Crystal, Space group, Case, Theory, Remark, Result, expt.
BiBrNdO4Sb, I4/mmm, lattice fixed to that of NdBiSbO4I, HSE06 hybrid DFT, -, net magnetization 0.38 μB/atom, -
MnP-type PdGe, Pnma, -, LAK, doubtful: it includes the strain energy of another functional's geometry, formation energy per atom -0.28 eV per atom, -
BaPbHgO2I2, Cm, -, HSE06 hybrid DFT, -, theoretical band gap 3.37 eV, -
YAgGa, C2/m, -, PET-OMAD-S (machine-learned potential), -, formation energy per atom -0.54 eV per atom, -
Co4FeMn3, Im-3m, -, r2SCAN meta-GGA, -, softest optical mode frequency at q = 0 (negative if unstable) 187.6 cm-1, -
AgPbSm, P6_3mc, [1-100]–[0001] shear strain: +0.75%, PET-OMat-S (machine-learned potential), -, elastic strain energy 0.190 meV atom⁻¹; shearing stress 0.304 GPa, -
As4B2In3Sb, Imm2, -, DFT (PBEsol), -, V/N 22.7 A^3/atom, -
C2N2Te3, Pnma, -, DFT-LDA, -, V/N 23.6 A^3/atom, -
CrNi9Sc2, P4/mmm, -, PBEsol+SOC, -, net magnetization 0.07 μB/atom, -
trisilver phosphate, P-43m, -, r2SCAN meta-GGA, -, a-axis lattice constant 4.850 Å; density 6.091 g/cc; mean nearest-neighbour (NN) spacing 1.844 Å, "Ag3PO4 (cubic, P-43n): density 6.37 g/cm³ (298 K)"
Cu2Se2Sr, C2/c, -, PET-OMat-S (machine-learned potential), -, incompressibility 46 GPa, -
carbon dioxide phase III, -, pressure: 2 GPa, HSE06+BSE, -, lowest direct exciton binding energy 4.703 eV; index of refraction at 589 nm (excitons included) 1.560, "CO2 (solid, Pa-3) at ambient pressure: refractive index 1.41 (at 589 nm)"
eta-AuSn4, Ccce, +1% [010] uniaxial strain, r2SCAN meta-GGA, -, a-axis lattice constant 6.469 Å; lattice parameter b 12.16 Å; cell length c 6.518 Å; density 8.705 g/cc; mean nearest-neighbour (NN) spacing 2.892 Å; shortest Sn–X distance (X in the first shell) 2.892 Å, "AuSn4 (Ccce): a = 6.547, b = 11.757, c = 6.496 Å (X-ray diffraction, on the paper's own axes); unstrained AuSn4 (η, PtSn4 type, Aea2): density 9.2 g/cm³"
ZrSn2S6, P-31m, P-31m order with 67% unlike pairs, HSE06+D3, -, a-axis lattice constant 6.349 Å; cell length c 6.117 Å; density 4.051 g/cc; mean nearest-neighbour (NN) spacing 2.559 Å, -
Mo2Se, P-3m1, -, GFN1-xTB (tight binding), doubtful: it relaxed to a cell whose proportions differ from the given one's by over 8%, V/N 25.9 A^3/atom, -
Sr2IrO4, P4/mmm, -2% biaxial strain in the (100) plane, HSE06 hybrid DFT, -, maximum local spin moment 1.751 μB, "unstrained Sr2IrO4 (tetragonal layered perovskite, I41/acd): ordered moment 0.36 μB (single crystal, for Ir, single-crystal neutron scattering)"
ordered W0.625Mo0.375, P4/mmm, -, SevenNet-l3i5 (machine-learned potential), -, incompressibility 303 GPa, -
Cu2O4PdPt, P2/m, -3% [001] uniaxial strain, r2SCAN meta-GGA, -, V/N 11.1 A^3/atom, -
ordered In0.75Ga0.25S, Cm, +1% (100) biaxial strain, r2SCAN+D3(BJ), -, theoretical minimum direct band gap 1.083 eV, -
Ba2PbMnO6, P-3m1, spins up-up-down, HSE06 hybrid DFT, -, net magnetization 0.10 μB/atom, -
TaTi5, P-62m, -1.2% [0001] uniaxial strain, HSE12s, -, theoretical band gap 0.00 eV, -
Co3Ni4RuSi4, P-1, +1% (100) biaxial strain, r2SCAN meta-GGA, -, a-axis lattice constant 6.269 Å; lattice parameter b 6.348 Å; cell length c 7.950 Å; density 7.858 g/cc; mean nearest-neighbour (NN) spacing 2.285 Å; shortest Si–X distance (X in the first shell) 2.237 Å, -
Ag5Al2, I4/mmm, pressure: 2.5 GPa, PET-OMat-S (machine-learned potential), -, V/N 16.6 A^3/atom, -
Cl6Cs2NaTi, Fm-3m, -, r2SCAN meta-GGA, -, V/N 28.1 A^3/atom, -
Ac2NaOsSe6, Fm-3m, -, r2SCAN meta-GGA, -, formation energy per atom -1.09 eV per atom, -
As4GaIn5Sb2, P3m1, -, r2SCAN meta-GGA, -, a-axis lattice constant 4.377 Å; cell length c 21.51 Å; density 5.523 g/cc; mean nearest-neighbour (NN) spacing 2.642 Å, -
Al6CaMn, P4/mmm, -, MACE-MPA-0 (machine-learned potential), doubtful: it relaxed to a cell whose proportions differ from the given one's by over 8%; without LO-TO splitting, maximum zone-center phonon frequency (no LO-TO splitting) 371 cm-1, -
In3Rh4Sc, Pmmm, -1.5% [010] uniaxial strain, r2SCAN meta-GGA, -, V/N 16.4 A^3/atom, -
strontium dioxide, C2/c, [010]–[001] shear strain: +2.25%, MS-B86bl, doubtful: the differences between the cells may be largely numerical noise or rounding, hole effective mass (harmonic mean over directions) 1.724 m_0, -
Al7PSb6, I-4m2, "+1.5% uniaxial strain along [100], other dimensions held", DFT (PBEsol), -, "elastic strain energy 1.924 meV atom⁻¹; uniaxial stress (+ tensile, − compressive) 1.502 GPa", -
CaCl6Ti, R-3, -, WC, doubtful: it includes the strain energy of another functional's geometry, formation energy per atom -1.88 eV per atom, -
Al3Ga5Se5Te3, P3m1, pressure: 1 GPa, GW (G0W0@r2SCAN), -, theoretical band gap 1.35 eV, -